DFT results

CoPt2Ni (I-4m2, tetragonal) | PBEsol | lattice constant a 3.689 Å | lattice constant c 7.594 Å | density 16.32 g/cm³ | mean distance to the nearest neighbour 2.608 Å
Mn2NiCu (R3m, rhombohedral) | r2SCAN | lattice constant a 2.463 Å | lattice constant c 24.43 Å | density 9.008 g/cm³ | mean distance to the nearest neighbour 2.410 Å | shortest distance from Ni to its first shell of neighbours 2.463 Å | longest distance from Ni to its first shell of neighbours 2.514 Å
WMoSe3Te (P3m1, trigonal), -4.5% [1-100] uniaxial strain | PBE+D3(BJ) | lattice constant a 3.231 Å | lattice constant c 13.07 Å | density 8.817 g/cm³ | mean distance to the nearest neighbour 2.536 Å | shortest distance from W to its first shell of neighbours 2.508 Å | longest distance from W to its first shell of neighbours 2.716 Å
Cu2ZnSnS4 (I-4), -2.4% biaxial strain in the (001) plane | r2SCAN | lattice constant a 5.283 Å | lattice constant c 11.14 Å | density 4.693 g/cm³ | mean distance to the nearest neighbour 2.308 Å | shortest distance from S to its first shell of neighbours 2.284 Å | longest distance from S to its first shell of neighbours 2.427 Å; vs measured: unstrained Cu2ZnSnS4 (I-4): a = 5.455, c = 10.88 Å; unstrained Cu2ZnSnS4 (kesterite, I-4): density 4.56 g/cm³
CoZnOS (P3m1, trigonal), -2.4% equibiaxial strain in (0001) | PBEsol | lattice constant a 3.356 Å | lattice constant c 5.807 Å | density 5.052 g/cm³ | mean distance to the nearest neighbour 2.027 Å | shortest distance from S to its first shell of neighbours 2.218 Å | longest distance from S to its first shell of neighbours 2.241 Å
magnetite (iron(II,III) oxide), pressure: 6 GPa | PBEsol | lattice constant a 8.183 Å | density 5.614 g/cm³ | mean distance to the nearest neighbour 1.885 Å | shortest distance from Fe to its first shell of neighbours 1.836 Å | longest distance from Fe to its first shell of neighbours 2.009 Å | change in volume -3.020 %; vs measured: Fe3O4 (Fd-3m) at ambient pressure: a = 8.396 Å, density 5.2 g/cm³ (293 K)
fluorite-type LuH2 (Fm-3m), -0.5% biaxial strain in the (111) plane | PBEsol | lattice constant a 4.950 Å | density 9.693 g/cm³ | mean distance to the nearest neighbour 2.142 Å | shortest distance from Lu to its first shell of neighbours 2.142 Å | longest distance from Lu to its first shell of neighbours 2.148 Å | strain normal to the (111) plane 0.219 %; vs measured: unstrained LuH2 (cubic fluorite-type, Fm-3m): a = 5.033 Å (powder); unstrained LuH2 (fluorite, Fm-3m): density 9.22 g/cm³
PbGe3Se4 (Cm), -1% biaxial strain in the (010) plane | PBEsol | lattice constant a 11.39 Å | lattice constant b 8.107 Å | lattice constant c 4.034 Å | density 6.606 g/cm³ | mean distance to the nearest neighbour 2.689 Å | shortest distance from Se to its first shell of neighbours 2.634 Å
CsKMnF5 (C2/m, monoclinic) | PBE+U | lattice constant a 14.18 Å | lattice constant b 6.050 Å | lattice constant c 7.918 Å | β of the conventional cell 120.2 °
LaCrGe3 (P63/mmc, hexagonal), -2% equibiaxial strain in (0001) | PBEsol | lattice constant a 6.004 Å | lattice constant c 5.713 Å | density 7.613 g/cm³ | mean distance to the nearest neighbour 2.562 Å | shortest distance from Cr to its first shell of neighbours 2.449 Å | longest distance from Cr to its first shell of neighbours 2.449 Å; vs measured: unstrained LaCrGe3 (P63/mmc): a = 6.176, c = 5.745 Å (295 K, neutron powder diffraction)
Ta3VO10 (Pm, monoclinic) | PBEsol | lattice constant a 6.146 Å | lattice constant b 3.724 Å | lattice constant c 7.187 Å | density 7.617 g/cm³ | mean distance to the nearest neighbour 1.893 Å | β of the conventional cell 92.53 °
Ge2BiSb3Te8 (Pm) | rev-vdW-DF2 | lattice constant a 7.457 Å | lattice constant b 4.294 Å | lattice constant c 14.04 Å | density 6.534 g/cm³ | mean distance to the nearest neighbour 2.984 Å | β of the conventional cell 100.3 °